{"compound": "ordered Ga0.75Al0.25As", "space_group": "P-42m, #111", "system": "point defect Fe_Ga (site 2 of 2), -1.2% (001) epitaxial strain, dopant fraction 1/12", "method": "WC", "remark": "doubtful: the moment doesn't fit the electron count, so bands are partly filled on this k-mesh", "net spin moment of the cell [μB]": 3.889, "largest spin moment on one atom [μB]": 2.861}
{"compound": "GaSe", "system": "sheet", "method": "DFT (PBEsol)", "lattice constant a [Å]": 3.742, "mean distance to the nearest neighbour [Å]": 2.445, "height between the outermost atoms [Å]": 4.777, "mean distance from Ga to its 4 nearest neighbours [Å]": 2.452}
{"compound": "ordered Sn0.5Si0.5O2", "space_group": "Cmmm, #65", "system": "point defect Bi_Sn, +2% biaxial strain in the (001) plane ({001} in the parent tetragonal cell), 1/4 doping", "method": "DFT (r2SCAN)", "remark": "doubtful: it includes the strain energy of another functional's geometry", "substitution energy [eV]": 3.86}
{"compound": "palladium monoselenide (PdSe)", "space_group": "P63/mmc, #194", "system": "(11-20) surface plane, 3.8 Å thick film", "method": "DFT (PBEsol)", "work function [eV]": 4.67}
{"compound": "yttrium aluminum tin silicide Y2Al3SnSi", "space_group": "Cm, #8", "system": "point defect In_Sn, sublattice concentration 1/4", "method": "DFT (PBEsol)", "lattice constant a [Å]": 10.40, "lattice constant b [Å]": 4.111, "lattice constant c [Å]": 6.780, "mean distance from the doped site to its 9 nearest neighbours [Å]": 2.917, "change in volume per atom [%]": 0.011}
{"compound": "ordered Ga0.8Al0.2As", "space_group": "Cm, #8", "system": "(010) surface plane, 4.1 Å thick film", "method": "DFT (PBE)", "electron affinity [eV]": 3.68}
{"compound": "Ta3Nb5N8", "space_group": "Pm", "system": "Bi substituting for Nb (site 1 of 5), 1 in 10", "method": "optB88-vdW", "density of states within about 0.4 eV of the Fermi level [states/eV per atom]": 0.233}
{"compound": "Co-Cu compound CoCu2", "space_group": "Fm-3m, #225", "system": "(111) surface plane, 9.6 Å thick film", "method": "DFT (PBE)", "remark": "doubtful: the cells may differ in a second way, such as a distortion that only some of them made, so their differences needn't come from the stated change", "surface energy [J/m2]": 0.19}
{"compound": "A15 AlV3", "system": "point defect Ga_Al, sublattice concentration 1/8", "method": "DFT (PBE)", "substitution energy [eV]": -0.14}
{"compound": "anhydrous lithium hydroxide (LiOH)", "space_group": "P4/nmm, #129", "system": "freestanding sheet, 1L", "method": "HSE06@PBE", "ionization potential [eV]": 6.57}
{"compound": "ordered GaSe0.5S0.5", "space_group": "P-3m1, #164", "system": "freestanding sheet, 1L", "method": "PBE+D3(BJ)", "cleavage energy [J/m2]": 0.30}
{"compound": "orthorhombic platinum monosilicide", "method": "DFT (PBEsol)", "lattice constant a [Å]": 5.585, "lattice constant b [Å]": 3.607, "lattice constant c [Å]": 5.913, "experiment": "a = 5.595, b = 3.603, c = 5.932 Å (diffraction, on the paper's own axes)"}
{"compound": "Ba-Al-Pb compound Ba5Al5Pb", "space_group": "P-6m2, #187", "system": "point defect Ga_Al (3-fold site), sublattice concentration 1/15", "method": "DFT (r2SCAN)", "mean distance from the doped site to its 3 nearest neighbours [Å]": 2.687, "change in volume per atom [%]": -0.486}
{"compound": "barium strontium silicide Ba2SrSi6", "space_group": "P-3m1, #164", "system": "(11-20) surface plane, 6.0 Å thick film", "method": "DFT (PBEsol)", "mean distance to the nearest neighbour [Å]": 2.716, "distance between the film's outermost nuclei [Å]": 4.664, "shortest distance between two atoms [Å]": 2.360}
{"compound": "TiMoTe4", "space_group": "P-6m2", "system": "Sc substituting for Mo, 1 in 4", "method": "rev-vdW-DF2", "remark": "doubtful", "substitution energy [eV]": -0.69}
{"compound": "Ag-Al compound Ag2Al5", "space_group": "R-3m, #166", "system": "point defect Cd_Al (site 1 of 3), with 5% cadmium", "method": "DFT (PBEsol)", "lattice constant a [Å]": 2.892, "lattice constant c [Å]": 47.69, "mean distance from the doped site to its 12 nearest neighbours [Å]": 2.872, "change in volume per atom [%]": 1.176}
{"compound": "Mo-Sn compound MoSn2", "space_group": "P6222, #180", "system": "(0001) surface plane, 4.9 Å thick film", "method": "DFT (LDA)", "surface energy [J/m2]": 1.36}
{"compound": "indium aluminum gallium nitride In3Al2GaN6", "space_group": "Cm, #8", "system": "(010) surface plane, 14.9 Å thick film", "method": "DFT (PBEsol)", "electron affinity [eV]": 4.46}
{"compound": "Au-Cu-Al compound AuCuAl4", "space_group": "I422, #97", "method": "EAM (force field)", "remark": "without LO-TO splitting", "highest zone-center phonon [cm-1]": 260}
{"compound": "beta-tin-type InSb", "space_group": "I-4m2", "system": "Sn substituting for Sb, under -0.8% of biaxial strain in the (001) plane, 25% Sn", "method": "DFT (r2SCAN)", "density of states within about 0.4 eV of the Fermi level [states/eV per atom]": 0.374}
{"compound": "Mg2SSe", "space_group": "P3m1", "system": "(11-20) surface, 12.5 Å film", "method": "HSE06@PBE", "computed smallest direct gap [eV]": 3.896}
{"compound": "tantalum tungsten titanium carbide Ta2W2TiC5", "space_group": "I4/mmm, #139", "method": "DFT (PBEsol)", "lowest optical phonon at the zone centre (negative if imaginary) [cm⁻¹]": 93.85}
{"compound": "rhodium lead sulfide Rh3Pb2S2", "space_group": "R-3m, #166", "system": "point defect P_S, sublattice concentration 1/8", "method": "DFT (r2SCAN)", "substitution energy [eV]": 0.47}
{"compound": "TaMoCN", "space_group": "P3m1", "method": "r²SCAN+SOC", "remark": "doubtful: it includes the strain energy of another functional's geometry", "formation energy [eV/atom]": -0.50}
{"compound": "bismuth telluride iodide (BiTeI)", "space_group": "P3m1, #156", "system": "freestanding sheet, 3 layers thick", "method": "HSE06@PBE", "remark": "doubtful", "electron affinity [eV]": 4.79}
{"compound": "antifluorite dimagnesium stannide", "space_group": "Fm-3m, #225", "method": "SevenNet-l3i5 (machine-learned potential)", "volume [Å³/atom]": 26.4, "experiment": "volume 25.80 Å³/atom (diffraction)"}
{"compound": "lead mercury sulfide PbHgS2", "space_group": "R3m, #160", "system": "(11-20) surface plane, 4.1 Å thick film", "method": "DFT (r2SCAN)", "ionization potential [eV]": 5.41}
{"compound": "potassium titanium oxide KTiO3", "space_group": "Pmm2, #25", "system": "point defect H_i×, cell size N_atoms = 30", "method": "DFT (PBE)", "density of states within about 0.4 eV of the Fermi level [states/eV per atom]": 0.398}
{"compound": "barium titanium iron oxide Ba3TiFe2O9", "space_group": "P-3m1, #164", "system": "point defect V_O× (site 2 of 3), cell size N_atoms = 30", "method": "DFT (PBEsol)", "computed gap between filled and empty levels [eV]": 0.000}
{"compound": "cesium monoxide (Cs2O)", "space_group": "R-3m, #166", "system": "(11-20) surface plane, 6.4 Å thick film", "method": "DFT (PBE)", "surface energy [J/m2]": 0.16}
{"compound": "ordered Ge0.75Sn0.25", "space_group": "R3m, #160", "method": "PET-OMat-S (machine-learned potential)", "volume [Å³/atom]": 27.1}
{"compound": "Hf3ZrSe8", "space_group": "P2/m", "method": "r²SCAN+rVV10", "remark": "doubtful: it includes the strain energy of another functional's geometry", "formation energy [eV/atom]": -1.55}